We ran r²SCAN on tetragonal NdVO4 and found that its static dielectric constant is 11. Experimentally, it has a static permittivity of 12 (polycrystal, 96% dense, microwave dielectric measurement).
When KTl4Se2I (space group I4/mcm) is calculated with r2SCAN+rVV10, the calculated band gap is 0.6 eV.
We ran GGA-PBEsol on BaSn2 (space group P-3m1) and found that its mean linear thermal expansion at 300 K in the full quasi-harmonic approximation by PBEsol is 15.7 10⁻⁶/K and its adiabatic warming under pressure at 300 K by PBEsol is 11.0 K/GPa.
We ran r2SCAN, for the best-conducting or the mean polarisation on rock-salt ScBi (remark: above a zero of ε1 at 0.53 eV that is too damped to count) and found that its energy of the lowest plasmon for the best-conducting or the mean polarisation is 15.27 eV.
When YNi2SiP (space group I4mm) is calculated with r²SCAN, the resistivity at 300 K is 14 μΩ cm.
We ran r²SCAN on the barium lead zirconium oxide Ba2PbZrO6 (space group R-3) and found that its formation energy is -2.8 eV/atom.
We ran anisotropic Eliashberg theory in PBEsol on ZrSiS (space group P4/nmm) and found that its superconducting temperature by anisotropic Eliashberg theory is 0.0 K.
We ran HSE06 on akimotoite (MgSiO3) (space group R-3) and found that its magnetic moment is 0.0 μB/atom.
When the platinum tungsten nitride PtWN2 (space group P-6m2) is calculated with r²SCAN, the density is 14.51 g/cm³, the energy above competing phases is 106 meV/atom, the cohesive energy is 6.07 eV/atom and the states at Fermi level is 0.70 per eV per atom.
We ran HSE06 on the cesium rubidium sodium hydride Cs2RbNa2H5 (space group I4/mmm) and found that its calculated least direct gap is 3.96 eV.
When the Li-Mo-Cr-Al compound LiMoCrAl5 (space group P4/mmm) (nonmagnetic calculation) is calculated with r²SCAN, the formation energy is -0.2 eV/atom.
When the zirconium chloride ZrCl4 (space group C2/m) is calculated with r2SCAN+D4, the energy above competing phases is 30 meV/atom.
When RbMoO3F (space group P2_1/m) is calculated with r²SCAN, the volume is 17 Å³/atom.
When niggliite (PtSn) is calculated with GGA-PBEsol, the rise of the phonon-limited resistivity with temperature at 300 K is 0.34 % per K.
When the La-Sn-Bi compound LaSnBi (space group Cmcm) is calculated with GGA-PBEsol, the resistivity at 300 K is 19 μΩ cm.
When Li2CoAlO4 (space group C2/m) is calculated with r2SCAN+U, harmonic, the mean force constant of Li by r2SCAN+U is 59 N/m.
We ran r²SCAN on the sodium niobium oxide Na3NbO4 (space group C2/m) and found that its density is 3.87 g/cm³, its energy above competing phases is -106 meV/atom and its cohesive energy is 5.07 eV/atom. As measured, Na3NbO4 (C2/m) has a density of 3.84 g/cm³ (form A, monoclinic, X-ray density, Z = 8, X-ray powder diffraction).
We ran r2SCAN, from the Fermi surface on the yttrium iridium boride YIrB2 (space group Pnma) and found that its mean plasma frequency is 1.27 eV.
When ScSn5 (space group Cmcm) is calculated with GGA-PBEsol, the formation energy is -0.3 eV/atom.
We ran perturbation theory (r2SCAN) on the lithium zinc gallium oxide LiZn4GaO6 (space group C222) (temperature: 300, bands: hse06, carriers: electrons, doping: 19) and found that its electronic permittivity, as AMSET was given it is 3.9.
When the Th-Ir-Sn compound ThIrSn (space group P4/nmm) is calculated with r²SCAN, the formation energy is -0.7 eV/atom.
When the cesium zinc chloride CsZnCl3 (space group R3m) is calculated with r²SCAN, the density is 3.36 g/cm³, the energy above competing phases is 63 meV/atom and the cohesive energy is 2.95 eV/atom.
We ran r²SCAN on the copper cobalt aluminum oxide Cu2CoAlO4 (space group P-3m1) (temperature: 300, grain: 20) and found that its lattice thermal conductivity in its best direction at 300 K by the Boltzmann equation in r2SCAN is 84.01 W/(m K), its lattice thermal conductivity in its worst direction at 300 K by the Boltzmann equation in r2SCAN is 75.89 W/(m K), its ratio of the best direction's lattice thermal conductivity to the worst's at 300 K by the Boltzmann equation in r2SCAN is 1.11, its mean lattice thermal conductivity with one isotope of each element at 300 K by the Boltzmann equation in r2SCAN is 79.95 W/(m K), its mean width of the phonons, as a share of their frequency, at 300 K by the Boltzmann equation in r2SCAN is 1.5 % and its share of the lattice thermal conductivity that is tunnelling between modes at 300 K by the Boltzmann equation in r2SCAN is 0.0 %.
When the titanium molybdenum silicide TiMoSi4 (space group F222) is calculated with r²SCAN, the volume is 14 Å³/atom.